Computed values

SnPb6Se7 in I4/mmm, No. 139, neutral Pb_i defect, 28-atom cell, from the pure elements by PET-OMAD-S (machine-learned potential) -> formation energy 2.36 eV
AlGaO3 in P21, No. 4, N_O defect (next to 1 Al and 2 Ga), 16.7% N by HSE06@PBE (remark: doubtful) -> computed widest gap near the Fermi level 2.672 eV [measured: AlGaO3 (alloy, R-3c): band gap 6.45 eV (film, XPS energy-loss onset)]
MoVLi2O4 in P-1, No. 2 by LDA+U -> density of states within about 0.4 eV of the Fermi level 0.397 states/eV per atom
HfO2 in P42/nmc, (100) surface, 7.2 Å film by LDA -> ionization potential 6.22 eV